First-principles data

Ba2LaO6Ru (space group P-1, #2), point defect Cs_Ba, on 1 of 6 sublattice sites; OFR2 (remark: not the ground state); net spin moment of the cell 8 μB; largest spin moment on one atom 1.796 μB
Al4CdP4Se (space group R3m, #160), point defect S_Se, on 1 of 4 sublattice sites; DFT (r2SCAN); lattice constant a 3.918 Å; lattice constant c 48.96 Å; mean distance from the doped site to its 4 nearest neighbours 2.484 Å; change in volume per atom -0.632 %
(11-20) corundum-type O3V2 surface (space group R-3c, #167), 7.2 Å thin film; DFT (PBEsol) (remark: doubtful: the cells may be in different spin or electronic states, so their differences needn't come from the stated change); net magnetic moment 0.13 μB/atom
MgMoRh2 (space group P4/mmm, #123), neutral point defect Mg_Mo, simulation box of 32 atoms; hybrid DFT (HSE06); density of states within about 0.4 eV of the Fermi level 0.465 states/eV per atom
NaLiTe (space group Pnma), (010) surface, 4.6 Å film; DFT (r2SCAN); ionization energy 4.45 eV
AlGaO2 (space group R-3m, #166), point defect F_O, on 1 of 14 sublattice sites; DFT (PBEsol); density of states within about 0.4 eV of the Fermi level 0.101 states/eV per atom
CuF6Pt (space group R-3, #148), point defect Rh_Pt, on 1 of 4 sublattice sites; DFT (r2SCAN); substitution energy -1.50 eV
4H-Br2Cd, ultrathin sheet, 1 layer thick; r2SCAN+D3(BJ); hole mass (harmonic mean over directions) 0.912 m_e
Be2La2O5 (space group C2/c, #15), point defect Se_O (site 3 of 4), on 1 of 20 sublattice sites; hybrid DFT (HSE06); lattice constant a 7.664 Å; lattice constant b 7.379 Å; lattice constant c 7.760 Å; mean distance from the doped site to its 2 nearest neighbours 2.223 Å; change in volume per atom 7.367 %
(11-20) Pd2Te3 surface (space group R-3m, #166), 8.1 Å thin film; optB88-vdW; work function 4.76 eV
(100) BaCoSi2 surface (space group Pmmn, #59), 9.7 Å thin film; vdW-DF3-opt1; work function 3.22 eV
2H-MoTe2, point defect Pb_Mo, on 1 of 8 sublattice sites; r2SCAN+rVV10; calculated gap between filled and empty levels 0.000 eV
AlB2-type B2Hf (space group P6/mmm, #191), point defect Ta_Hf, on 1 of 8 sublattice sites; MS-PBEl (remark: doubtful: it includes the strain energy of another functional's geometry); substitution energy 1.11 eV
rutile O2Sn (space group P4_2/mnm, #136), point defect Zn_Sn, on 1 of 8 sublattice sites; DD-RSH-CAM; calculated widest gap near the Fermi level 2.068 eV; calculated gap between filled and empty levels 0.687 eV; net spin moment of the cell 2 μB; largest spin moment on one atom 0.387 μB; vs measured: undoped O2Sn (rutile, P42/mnm): band gap = 3.5 eV
BNi2 (space group Fm-3m, #225); PET-OMat-S (machine-learned potential); volume 9.5 Å³/atom; vs measured: BNi2 (I4/mcm): volume = 8.82 Å³/atom (diffraction)
In4P3As (space group P3m1), (11-20) surface, 4.2 Å film; DFT (PBEsol); surface energy 0.50 J/m2
Cs2La2SnPbF12 (space group P3); DFT (r2SCAN); formation energy -3.49 eV/atom
BrCa2ClFH (space group I2_12_12_1, #24); r2SCAN+D3(BJ); formation energy -2.61 eV/atom
Ruddlesden-Popper Ba2O4Zr (space group I4/mmm, #139), point defect Lu_Ba, on 1 of 10 sublattice sites; DFT (PBEsol) (remark: doubtful); net spin moment of the cell 0.101 μB; largest spin moment on one atom 0.008 μB
SSn (space group Amm2, #38), point defect N_S (4-fold site), on 1 of 12 sublattice sites; DFT (LDA); density of states within about 0.4 eV of the Fermi level 0.210 states/eV per atom
BrLa5Sn3 (space group P6_3/mcm, #193), neutral point defect Va_La (7-fold site), simulation box of 36 atoms; DFT (r2SCAN); density of states within about 0.4 eV of the Fermi level 0.693 states/eV per atom
tetragonal perovskite O3RuSr (space group I4/mcm, #140); DFT (r2SCAN); density of states within about 0.4 eV of the Fermi level 0.296 states/eV per atom; spin polarisation near the Fermi level -78.62 %; largest spin moment on one atom 1.122 μB; vs measured: O3RuSr (Pnma): ordered moment = 1.4 μB (for Ru, at a low temperature, by neutron diffraction, on a powder)
Ge7Si (space group P2_1/m, #11); DFT (r2SCAN); lattice constant a 9.500 Å; lattice constant b 3.977 Å; lattice constant c 9.501 Å
ZrBrCl (space group R3m); HSE06+D3(BJ); calculated band gap 1.27 eV
(10-11) Cr8Ru5 surface (space group R-3m, #166), 11.8 Å thin film; hybrid DFT (HSE06) (remark: doubtful: it includes the strain energy of another functional's geometry); surface energy 3.07 J/m2
AuNi4Ti (space group F-43m, #216), neutral point defect Va_Ni, simulation box of 24 atoms; DFT (PBEsol); density of states within about 0.4 eV of the Fermi level 0.895 states/eV per atom
Rb4SSe4Te (space group Cm, #8); DSH; calculated band gap 2.26 eV
(110) F6PbZr surface (space group Cmme, #67), 6.2 Å thin film; DFT (PBEsol); calculated smallest direct gap 5.437 eV
O7SeTe2, ultrathin sheet; hybrid DFT (HSE06); electron affinity 4.49 eV
B2O6Sr3 (space group R-3c, #167), point defect Si_B, on 1 of 8 sublattice sites; B3LYP; calculated widest gap near the Fermi level 2.857 eV; calculated gap between filled and empty levels 2.573 eV; net spin moment of the cell 1 μB; largest spin moment on one atom 0.096 μB
Cd3SSe5Zn3 (space group P1, #1), neutral point defect S_i, pure-element reservoirs, 24-atom supercell; vdW-DF3-opt1 (remark: doubtful: it includes the strain energy of another functional's geometry); formation energy 1.13 eV
Te3Zr (space group P2_1/m, #11), ultrathin sheet, 2-layer-thick film; rVV10; density of states within about 0.2 eV of the Fermi level 0.326 states/eV per atom